When Pb3Ge5 (P3m1) is calculated with PBE, the formation energy from the elements is 0.21 eV atom⁻¹.
We ran PBE on Hf2NS (P4/mmm) and found that its formation energy from the elements is -1.08 eV atom⁻¹.
When PbAgF6 (P-1) is calculated with WC (remark: doubtful: it relaxed to a cell whose proportions differ from the given one's by over 8%), the formation energy from the elements is -1.64 eV atom⁻¹.
We ran LDA on In3GaO6 (R3) and found that its formation energy from the elements is -1.99 eV atom⁻¹.
When RuPtGeSi (Pm) is calculated with PET-OMat-S (machine-learned potential), the formation energy from the elements is -0.50 eV atom⁻¹.
We ran PET-OMAD-S (machine-learned potential) on Bi2Ga3Au3 (Pmm2) and found that its formation energy from the elements is 0.01 eV atom⁻¹.
When Ba4SrO5 (I4/mmm) is calculated with PBE, the formation energy from the elements is -2.51 eV atom⁻¹.
Experimentally, ScRu (Pm-3m) has a formation enthalpy of -89 kJ/mol (give or take 0.023, by direct synthesis calorimetry). We ran PET-OMAD-S (machine-learned potential) on B2 ScRu (Pm-3m) and found that its formation energy from the elements is -0.50 eV atom⁻¹.
When VNb4N5 (C2/m) is calculated with PBE (remark: not the ground state), the formation energy from the elements is -0.95 eV atom⁻¹.
We ran PBEsol on Mo3WSe8 (Pmm2) (remark: doubtful: it includes the strain energy of another functional's geometry) and found that its formation energy from the elements is -0.65 eV atom⁻¹.
When a sheet of Sn2BiPCl2 is calculated with MACE-MPA-0 (machine-learned potential), the formation energy from the elements is -0.37 eV atom⁻¹.
We ran SevenNet-0 (machine-learned potential) on SnHf2O6 (Immm) and found that its formation energy from the elements is -2.81 eV atom⁻¹.